Simulation summary

Crystal; Symmetry; System; Method; Theoretical E_gap [eV]; observed
La2AsSe; C2/c; -; DFT-HSE06; 0.00; -
Cu2 Ni3 Zn3; Immm; +3% biaxial strain in the (001) plane; DFT (LDA); 0.00; -
β-Zn2V2O7; C2/m; -; DFT-HSE06; 3.91; -
Cl1 Cs1 O2; Cmcm; -3% biaxial strain in the (100) plane; DFT-HSE06; 4.30; -
Al2 Mg1 S2 Se2; C2; -; DFT-HSE06; 3.57; -
HfSe2; R-3m; -; PBEsol0; 1.66; HfSe2 (phase not stated): band gap = 1.13 eV (indirect, bulk)
Be1 O1; P4_2/mnm; -3% uniaxial strain along [100]; DFT-HSE06; 9.28; unstrained Be1 O1 (wurtzite, P63mc): band gap = 10.6 eV
InNbO4; P2/c; +0.5% uniaxial strain along [010]; DFT-HSE06; 4.81; -
Al5 Ir2 Nb1; I4/mmm; -; DFT-r2SCAN; 0.00; -
S2 Ta1; R-3m; at 6 GPa; HSE06+D3(BJ); 0.00; -
N1 Nb1 Ti1; P4/nmm; -; DFT (LDA); 0.00; -
Co2 Ni1 Ta1; I-4m2; -; DFT-PBEsol; 0.00; -
CaSnO3; R-3; +2.25% shear strain between [1-100] and [11-20]; DFT-r2SCAN; 3.71; unstrained CaSnO3 (R-3): band gap = 4.4 eV (powder, optical absorption)
Cs2MgPbP2; P-4m2; -; rSCAN; 0.00; -
N3 Ta1 V2; R32; -; TM; 0.00; -
Fe3 Sn1; P6_3/mmc; -0.5% biaxial strain in the (10-10) plane; HSEsol; 0.00; -